Simulation summary

formula	symmetry	system	method	remark	result	lab value
rutile-type ZrO₂	#136	-	mBJ	-	theoretical band gap 4.55 eV	ZrO2 (phase not stated): band gap 5.8 eV (indirect)
V₆SbN₂	#149	-	PW91	-	volume 13.6 Å³ per atom	-
GaAl₂Sb₃	#9	-	DFT-PBEsol	-	volume 29.1 Å³ per atom	-
Cu₃TeS₃Cl	#160	-0.8% biaxial strain parallel to (101̄0)	DFT-PBE	-	lattice constant c 10.25 Å; density 4.569 g/cm³; mean distance to the nearest neighbour 2.325 Å; shortest distance from Cl to its first shell of neighbours 2.462 Å; longest distance from Cl to its first shell of neighbours 2.467 Å; strain normal to the (10-10) plane 0.700 %	unstrained Cu3TeS3Cl (R3m): a = 7.361, c = 10.401 Å (293 K, diffraction)
Al₃Sb	#139	-	PET-OMat-S (machine-learned potential)	-	formation energy 0.20 eV per atom	-
simple cubic Bi	Pm-3m	-	PBEsol+D3	-	density of states within about 0.2 eV of the Fermi level 0.559 states/eV per atom; mean Fermi velocity 16.66 10⁵ m/s	-
Cs2PbCdBr6	Pmm2	+1.2% uniaxial strain along [010]	PET-OMAD-S (machine-learned potential)	-	volume 37.1 Å³ per atom	-
Hf₂Ti₃Mo₃N₈	#6	-	DFT-PBE	-	volume 10.5 Å³ per atom	-
Ge₄SSe₃	#74	-	DFT-PBEsol	doubtful	mean distance to the nearest neighbour 2.710 Å	-
Nb₂VN₃	#187	-	DFT-PBEsol	-	density of states within about 0.2 eV of the Fermi level 0.148 states/eV per atom	-
Ba₂TiSnO₆	#225	-	DFT-PBEsol	doubtful	hole mass (harmonic mean over directions) 1.098 m_e	-
fluorite-type SiO2	Fm-3m	-	DFT-PBE	-	theoretical smallest direct gap 2.010 eV	SiO2 (P42/mnm): optical gap 8.75 eV (single crystal, 290 K, optical absorption threshold)
LiInO2	P-6m2	-	DFT-PBE	doubtful	static dielectric constant 12.9	-
Mo₂Co₂NiSi₄	#156	+3% biaxial (0001) strain at constant perpendicular cell length	DFT-PBEsol	-	mean distance to the nearest neighbour 2.357 Å; shortest distance from Si to its first shell of neighbours 2.312 Å; longest distance from Si to its first shell of neighbours 2.805 Å	-
CaCl₂	-	isolated sheet, uniaxial strain ε_yy = +3%, y in-plane and ⊥ shortest lattice vector	HSE06@PBE	-	ionization potential 9.11 eV	-
TiCrC	#160	-	MACE-MPA-0 (machine-learned potential)	-	shear modulus (Hill average) 54.56 GPa; Young's modulus (Hill average) 147.1 GPa; elastic constant C11 310.4 GPa; elastic constant C12 123.5 GPa; elastic constant C13 128.5 GPa; elastic constant C33 159.6 GPa	-